DFT results

With r²SCAN, we obtain for Al2Ga4P3As3 [P-4m2] ([100] axis strained uniaxially by +3%) a static dielectric constant of 11.7.
With vdW-DF-cx, we obtain for the indium aluminum nitride In2AlN3 [P3m1] (under 10 GPa pressure) a volume of 13.2 Å³ per atom.
Calculations on O [Cmcm] with optB88-vdW (remark: without LO-TO splitting) yield a highest zone-center phonon frequency of 1492 cm⁻¹.
With LDA, we obtain for the Zr-Pt compound ZrPt7 [Fm-3m] a density of states within about 0.2 eV of the Fermi level of 0.961 states/eV per atom.
Calculations on the yttrium gold germanide YAu2Ge2 [I4/mmm] (under 6 GPa pressure) with HSE yield a density of states within about 0.2 eV of the Fermi level of 0.168 states/eV per atom.
Calculations on the Pd-Cu-In-Sn compound Pd2Cu2InSn [I4mm] (biaxially strained by +1.6% in the (110) plane, cell otherwise fixed) with r²SCAN yield a lowest optical phonon at the zone centre (negative if imaginary) of 66.94 cm⁻¹.
Calculations on L12 TiAl3 [Pm-3m] with PET-OMAD-S (machine-learned potential) yield a shear modulus (Hill average) of 58.82 GPa, a Young's modulus (Hill average) of 147.0 GPa, an energy relative to the I4/mmm structure of 34.18 meV/atom, a Poisson's ratio (Hill average) of 0.249, a longitudinal speed of sound in a polycrystal of 7.122 km/s and a transverse speed of sound in a polycrystal of 4.115 km/s. In experiments on TiAl3 (I4/mmm), the Poisson's ratio is 0.18. In experiments on TiAl3 (tI8, I4/mmm), the shear modulus is 93 GPa (polycrystal, average of single-crystal constants). In experiments on TiAl3 (I4/mmm), the Young's modulus is 220 GPa (nanoindentation).
With GGA-PBEsol, we obtain for the magnesium platinum oxide MgPtO3 [Cmcm] a volume of 10.1 Å³ per atom.
With BLYP, we obtain for L10 PtCo ([110] axis strained uniaxially by -2.4%) a net magnetic moment of 1.14 μB per atom. Experiment gives unstrained PtCo (P4/mmm) a net moment of 1.2 μB/atom.
With r2SCAN+D3(BJ), we obtain for PtSnS2Se2 [C2/m] ([001] axis strained uniaxially by +1.6%) a longest distance from S to its first shell of neighbours of 2.587 Å and a mean transverse strain of -0.558 %.
Calculations on the rubidium sodium thorium oxide Rb2Na2ThO4 [C2/m] with AM05 yield a computed band gap of 2.17 eV.
Calculations on Ni2In3Sn [Fmm2] with r2SCAN+rVV10 (remark: doubtful) yield an energy of mixing from NiIn2 and NiSn2 in the I4/mcm structure of -10.22 meV/atom.
Calculations on CdZn3S4 [Amm2] (-1.6% biaxial strain in the (001) plane) with r²SCAN yield a longest distance from Cd to its first shell of neighbours of 2.488 Å and a strain normal to the (001) plane of 1.995 %.
With MACE-MPA-0+D3(BJ) (machine-learned potential), we obtain for La2SSeH2 [P-3m1] a bulk modulus of 80 GPa.
With LDA, we obtain for the Fe-Pt-Pd-Cu compound FePtPdCu [F222] a density of states within about 0.4 eV of the Fermi level of 0.712 states/eV per atom, a spin polarisation near the Fermi level of -50.37 % and a largest spin moment on one atom of 3.058 μB.
Calculations on Ca4N2ClI [P-6m2] with TPSSh yield a computed smallest direct gap of 3.294 eV.
Calculations on the Pt-Nb-V compound Pt4NbV3 [I4/mmm] with SevenNet-0 (machine-learned potential) yield a formation energy of -0.55 eV per atom.
Calculations on CuBi3O6 [P2/m] with HSE yield a lattice constant a of 4.007 Å, a lattice constant b of 5.546 Å, a lattice constant c of 6.739 Å, a density of 8.921 g/cm³, a mean distance to the nearest neighbour of 2.050 Å and a β of the conventional cell of 102.1 °.
With PET-OMAD-S (machine-learned potential), we obtain for Zn2MgS2Te [Imm2] ([100] axis strained uniaxially by -2.4%) a mean lattice thermal conductivity at 300 K of 8.692 W/(m K) and a mean lattice thermal conductivity at 300 K with a single isotope of each element of 9.041 W/(m K).
Calculations on Er2O2S [P-3m1] with SevenNet-0 (machine-learned potential) (remark: without LO-TO splitting) yield a highest zone-center phonon frequency of 459 cm⁻¹.
Calculations on the Sc-Rh-Cu compound ScRhCu2 [P4/mmm] with r²SCAN yield a density of 8.184 g/cm³, a mean distance to the nearest neighbour of 2.625 Å, a lattice constant a of 3.712 Å, a lattice constant c of 4.049 Å and a mean distance from the Cu site to its 12 nearest neighbours of 2.706 Å.
With optPBE-vdW, we obtain for the magnesium cobalt germanide MgCoGe [P4/nmm] (biaxially strained by +1.5% in the (001) plane, cell otherwise fixed) a density of states within about 0.2 eV of the Fermi level of 0.731 states/eV per atom, an energy relative to the unstrained cell of 4.511 meV/atom and a mean in-plane stress, positive in tension of 2.911 GPa.
With PET-OMAD-S (machine-learned potential), we obtain for AuAsS [Pnma] (remark: without LO-TO splitting) a highest zone-center phonon frequency of 347 cm⁻¹.
Calculations on Y2AsN [P4/mmm] (under 2.5 GPa pressure) with vdW-DF3-opt2 (remark: without LO-TO splitting) yield a highest zone-center phonon frequency of 299 cm⁻¹.